Task: estimate the a Pourbaix diagram (r2SCAN, with tabulated energies of ions and oxides) result for As1 Ni1 Se1 [P2<sub>1</sub>3, no. 198].
Answer: fraction of atoms, not counting oxygen and hydrogen, that pass into solution or the gas phase at pH 0 and a potential of 0 V 67 %, volume of oxygen-bearing solid decomposition products relative to the original volume at 0 V and pH 0 0.0 and thermodynamic driving force for aqueous decomposition at pH 0 and a potential of 0 V 0.28 eV/atom

Q: What does a Pourbaix diagram (r2SCAN, with tabulated energies of ions and oxides) give for Hg1 Mo6 S6 Se2 [R-3, no. 148]?
A: The fraction of atoms, not counting oxygen and hydrogen, that pass into solution or the gas phase at pH 0 and a potential of 0 V is 17 %, the volume of oxygen-bearing solid decomposition products relative to the original volume at 0 V and pH 0 is 0.0 and the thermodynamic driving force for aqueous decomposition at pH 0 and a potential of 0 V is 0.28 eV/atom.

Q: What does a Pourbaix diagram (r2SCAN, with tabulated energies of ions and oxides) give for Mo3 Pb1 Se3 [P6<sub>3</sub>/m, no. 176]?
A: The fraction of atoms, not counting oxygen and hydrogen, that pass into solution or the gas phase at pH 0 and a potential of 0 V is 29 %, the volume of oxygen-bearing solid decomposition products relative to the original volume at 0 V and pH 0 is 0.0 and the thermodynamic driving force for aqueous decomposition at pH 0 and a potential of 0 V is 0.54 eV/atom.

Task: estimate the a Pourbaix diagram (r2SCAN, with tabulated energies of ions and oxides) result for Hg1 Mo3 Te3 [P6<sub>3</sub>/m, no. 176].
Answer: fraction of atoms, not counting oxygen and hydrogen, that pass into solution or the gas phase at pH 0 and a potential of 0 V 43 %, volume of oxygen-bearing solid decomposition products relative to the original volume at 0 V and pH 0 0.0 and thermodynamic driving force for aqueous decomposition at pH 0 and a potential of 0 V 0.63 eV/atom

Task: estimate the a Pourbaix diagram (r2SCAN, with tabulated energies of ions and oxides) result for ullmannite-type NiSbSe.
Answer: fraction of atoms, not counting oxygen and hydrogen, that pass into solution or the gas phase at pH 0 and a potential of 0 V 50 %, volume of oxygen-bearing solid decomposition products relative to the original volume at 0 V and pH 0 0.0 and thermodynamic driving force for aqueous decomposition at pH 0 and a potential of 0 V 0.28 eV/atom